Calculations on Nb5MoC3B3 (space group #156) (at 2.5 gigapascals) with DFT-PBE yield a mean atomic volume of 11 Å^3/atom.

Calculations on SrCaHfZrO6 (space group #216) with DFT-PBE yield a calculated minimum direct band gap of 3.568 eV.

Calculations on Ta3NbO10 (space group Pm) (-0.8% biaxial strain in the (001) plane) with DFT (LDA) yield a calculated bandgap energy of 1.9 eV.

Calculations on WMo2VS8 (space group #44) (biaxially strained by -1.2% in the (010) plane) with rev-vdW-DF2 yield an electronic density of states near the Fermi level (within about 0.4 eV) of 0.286 states/eV per atom, an energy relative to the unstrained structure of 4.471 meV/atom and an average in-plane stress (σxx + σyy)/2 (tensile > 0) of -3.338 GPa.

Calculations on wurtzite MgO (space group P63mc) (+1.6% uniaxial strain along [11-20]) with DFT-PBEsol yield a static dielectric constant κ of 6. Experimentally, unstrained MgO (phase not stated) has a static permittivity of 9.8 (single crystal, 80 K, at 8 GHz).

Calculations on Ga5AlN6 (space group #8) with GFN1-xTB (tight binding) (remark: without LO-TO splitting) yield a highest-frequency Γ mode without LO–TO splitting of 516 cm^-1.

With PET-OMat-S (machine-learned potential), we obtain for Ni4MgGe (space group #187) a bulk elastic modulus of 150 GPa.

With rigid-ion Morse (force field), we obtain for Mg2TiGeO6 (space group #146) (biaxially strained by -0.8% in the (0001) plane) a mean atomic volume of 10 Å^3/atom.

With DFT-PBEsol, we obtain for In2GaAlN4 (space group #82) a mean atomic volume of 13 Å^3/atom.

With DFT-PBE, we obtain for Ba4Al2TaNbO12 (space group #139) a lattice parameter a of 5.704 angstrom, a unit-cell parameter c of 16.16 angstrom, a volumetric mass density of 6.754 g/cm3 and a mean distance to the closest neighbouring atom of 2.146 angstrom.

Calculations on aluminium antimonide (space group #216) with DFT-PBE (remark: doubtful) yield a direction-averaged optical dielectric constant of 12.08 and a directionally averaged long-wavelength refractive index of 3.475. As measured, AlSb (F-43m) has an electronic permittivity of 10.2 (optical dielectric constant) and a refractive index of 3.4 (zincblende, 300 K).

With WC, we obtain for perovskite potassium trifluorocobaltate(II) a magnetic moment per atom of 0.0 μB/atom.

Calculations on PtHg (space group P4/mmm) with PET-OMat-S (machine-learned potential) yield an elastic stiffness c44 of 36.86 GPa, an isotropic Poisson ratio (VRH) of 0.391, a vL (polycrystal) of 3.207 km/s, a transverse elastic wave velocity in the polycrystal of 1.357 km/s and a Debye temperature from elastic constants of 173.8 K. When PtHg (tetragonal, P4/mmm) is measured, the Debye temperature is 206 K (199Hg Mössbauer recoil-free fraction).

With DFT (LDA), we obtain for Cu3NbSe3S (space group #160) a CBM effective mass of 1.03 m₀.

With DFT-PBE, we obtain for Ga2AlInSb4 (space group #25) (+4.5% uniaxial deformation along [010]) a maximum first-shell bond length around gallium of 2.766 angstrom and an average transverse strain of -1.174 %.

With MACE-MPA-0 (machine-learned potential), we obtain for SnGeO4 (space group #113) a total energy with respect to the Cmmm-ordered phase of -7.571 meV/atom.

With DFT-r2SCAN, we obtain for Rb2LiVS4 (space group #70) a volumetric mass density of 2.632 g/cm3, a mean distance to the closest neighbouring atom of 2.502 angstrom, a lattice parameter a of 5.830 angstrom, a length of lattice vector b of 13.23 angstrom, a unit-cell parameter c of 23.36 angstrom and a mean distance between the rubidium site and the 8 closest atoms of 3.552 angstrom. When it is measured, a = 5.813, b = 13.083, c = 23.164 Å (X-ray diffraction, on the paper's own axes).

With DFT-PBEsol, we obtain for AuGa3 (space group #194) a mean atomic volume of 18 Å^3/atom.

With DFT-PBEsol, we obtain for MgGeN2 (space group R3m) a G_VRH of 69.98 GPa, a VRH Young's modulus of 179.8 GPa, an elastic stiffness c11 of 261.2 GPa, an elastic stiffness c12 of 94.07 GPa and an elastic stiffness c13 of 59.95 GPa.

Calculations on HfZrN2 (space group P4/mmm) (+2% uniaxial strain along [100]) with SevenNet-0 (machine-learned potential) yield an energy relative to the unstrained structure of 3.366 meV/atom and a uniaxial normal stress (compression negative) of 4.560 GPa.

With rSCAN, we obtain for Hg2SeS (space group P-4m2) (-3.6% biaxial strain in the (100) plane) an energy relative to the unstrained structure of 17.02 meV/atom and an average in-plane stress (σxx + σyy)/2 (tensile > 0) of -2.658 GPa.

With DFT-PBEsol, we obtain for Al4NPAs2 (space group #160) a lowest optical phonon frequency at Γ (imaginary shown as negative) of 54.46 cm^-1.

Calculations on Sc2HfSiO7 (space group Cm) with DFT-PBE yield a volumetric mass density of 4.617 g/cm3, a mean distance to the closest neighbouring atom of 1.835 angstrom, a lattice parameter a of 6.573 angstrom, a length of lattice vector b of 8.766 angstrom, a unit-cell parameter c of 5.217 angstrom and an angle between the a and c axes of the conventional cell of 102.2 deg.

Calculations on Pb2STe (space group #6) with DFT-PBEsol yield a volumetric mass density of 7.716 g/cm3, a mean distance to the closest neighbouring atom of 2.881 angstrom, a lattice parameter a of 4.479 angstrom, a length of lattice vector b of 4.360 angstrom, a unit-cell parameter c of 6.326 angstrom and an angle between the a and c axes of the conventional cell of 90.71 deg.